First-principles data

When a film, in (100) orientation, of Sr2Pd2Ga (around 10 Å in thickness, indices relative to the ordered structure's axes, outermost Sr exchanged for Ba) is calculated with DFT-HSE06, the calculated energy gap is 0.00 eV.
When Se_Sb (next to 4 Al) in InAl3P2Sb2 (R3m) (site fraction 1/8) is calculated with DFT-PBEsol, the calculated width of the largest electronic gap close to EF is 0.470 eV and the calculated ε(lowest unoccupied) − ε(highest occupied) is 0.000 eV.
When P_N (site 1 of 3) in Ta2Nb4CN5 (P-6m2) (site fraction 1/20) is calculated with DFT-r2SCAN, the mean density of states in a window of roughly ±0.4 eV centred on EF is 0.291 states/eV per atom.
When TiAgIn(100) (C2/m) (7.1 Å thin film) is calculated with HSE12 (remark: doubtful), the spin polarization near EF is -2.73 %.
When a film, in (11-20) orientation, of NiCuAl3 (thickness: approx. 8 Å) is calculated with DFT (LDA), the mean density of states in a window of roughly ±0.2 eV centred on EF is 0.478 states/eV per atom.
We ran DFT-r2SCAN on Zr2S (P6_3/mmc) and found that its mean density of states in a window of roughly ±0.4 eV centred on EF is 0.473 states/eV per atom.
We ran SevenNet-0 (machine-learned potential) on Ba3LaRuZnO8 (Amm2) and found that its formation energy from the elements is -2.28 eV per atom.
When BaSn4Sb2 (R-3m) is calculated with DFT-PBEsol, the unit cell dimension a is 5.176 angstrom and the lattice parameter c is 27.88 angstrom.
We ran DFT-PBEsol on neutral C_i in Au9Ag2Sn (P4/mmm) (24-site supercell) and found that its mean density of states in a window of roughly ±0.4 eV centred on EF is 0.320 states/eV per atom.
We ran HSE06+D3(BJ) on a two-dimensional crystal of platinum disulfide (PtS2) (P6_3mc) (4 ML) and found that its calculated energy gap is 1.67 eV. As measured, PtS2 (1T layered, P-3m1) has a band gap of 1.03 eV (few layers, film, 3.8 nm, 77 K, STS).
When a neutral S vacancy in Pd3In2S2 (R-3m) (28-atom cell, from the pure elements) is calculated with DFT (LDA) (remark: doubtful: it includes the strain energy of another functional's geometry), the formation enthalpy is 2.37 eV.
When neutral v_Nb in TiNbRu2 (P4/mmm) (32-site supercell) is calculated with DFT-r2SCAN, the average displacement of first-nearest-neighbor atoms away from the defect site is -0.045 angstrom and the max. displacement of host atoms is 0.110 angstrom.
When RuIr2Co2 (R-3m) is calculated with SevenNet-0 (machine-learned potential) (remark: without LO-TO splitting), the top zone-centre optical mode is 237 cm-1.
When SrPd2Bi2 (P-1) is calculated with vdW-DF3-opt2, the mean density of states in a window of roughly ±0.4 eV centred on EF is 0.469 states/eV per atom.
When YAgAl(11-20) (P-6m2) (4.6 Å thin film) is calculated with DFT-PBEsol (remark: doubtful: the cells may differ in a second way, such as a distortion that only some of them made, so their differences needn't come from the stated change), the surface energy σ is 1.41 J/m^2.
We ran MACE-MPA-0 (machine-learned potential) on Ge substituting for In (site 1 of 2) in TaPt12In3 (P4/mmm) (1 in 6) and found that its substitutional energy is 0.49 eV.
When TaRu2(001) (I4_1/amd) (6.0 Å thin film) is calculated with DFT-HSE06 (remark: doubtful: it includes the strain energy of another functional's geometry), the surface energy σ is 2.93 J/m^2.
When Ba2In2Bi2P(010) (C2/m) (8.6 Å thin film) is calculated with DFT-PBEsol, the surface energy σ is 0.54 J/m^2.
When a sheet of HBiSe2O6 (Cmc21) (2 layers) is calculated with rVV10, the calculated energy gap is 2.75 eV.
When Li substituting for Pd in PdAl2 (Fm-3m) (1 in 8) is calculated with TM (remark: doubtful: it includes the strain energy of another functional's geometry), the substitutional energy is 2.27 eV.
When VCr2Pt8(001) (Immm) (17.3 Å thin film) is calculated with DFT-PBEsol, the mean density of states in a window of roughly ±0.2 eV centred on EF is 0.867 states/eV per atom, the spin polarization near EF is 34.16 % and the largest local spin magnetic moment μ_spin is 2.768 μB.
We ran MS-PBEl on Sb_Te (next to 4 Hg) in ordered Cd0.2Hg0.8Te (I-4) (site fraction 1/15) (remark: doubtful: it includes the strain energy of another functional's geometry) and found that its substitutional energy is 0.86 eV.
We ran DFT-HSE06 on In substituting for Al in Sc2AlN (P63/mmc) (1 in 8) and found that its substitutional energy is -0.22 eV.
When a neutral Co vacancy (next to 4 Co, 4 Ni and 4 Ru) in RuCo4Ni2 (I4mm) (35-atom cell) is calculated with DFT-r2SCAN, the mean density of states in a window of roughly ±0.4 eV centred on EF is 1.015 states/eV per atom, the spin polarization near EF is -48.60 %, the M_tot per cell is 45.2 μB and the largest local spin magnetic moment μ_spin is 1.992 μB.
When In_Ge (5-fold site) in LaCoGe3 (I4mm) (site fraction 1/15) is calculated with DFT-PBEsol, the substitutional energy is 0.88 eV.
We ran r2SCAN+D3(BJ)-ATM on Y_Mg in wurtzite-derived Mg2PN3 (site fraction 1/16) and found that its M_tot per cell is 1 μB.
We ran PET-OMat-S (machine-learned potential) on La2ScGe2(100) (P4/mbm) (7.5 Å thin film) and found that its surface energy σ is 1.09 J/m^2.
We ran r2SCAN+D3(BJ) on BeZnS2(010) (Pmc2_1) (12.5 Å thin film) and found that its ionisation energy is 6.24 eV.
When KLiHgF6(11-20) (P312) (8.1 Å thin film) is calculated with DFT-PBEsol (remark: doubtful: the cells may differ in a second way, such as a distortion that only some of them made, so their differences needn't come from the stated change), the conduction band minimum below the vacuum level is 7.61 eV.
We ran DFT-HSE06 on η-manganese(II) nitride (I4/mmm) (remark: not the ground state) and found that its mean density of states in a window of roughly ±0.2 eV centred on EF is 0.249 states/eV per atom, its spin polarization near EF is -27.42 % and its largest local spin magnetic moment μ_spin is 3.688 μB. Experimentally, it has an ordered moment of 3.4 μB (for Mn, 11 K, neutron powder diffraction).
When a two-dimensional crystal of Li2PdBr6 (P-31m) (3 ML) is calculated with HSEsol, the calculated direct band gap is 2.239 eV.
When Cs3KSc4Te8 (Imm2) is calculated with BLYP, the hole effective mass (harmonic mean over directions) is 0.374 m_e.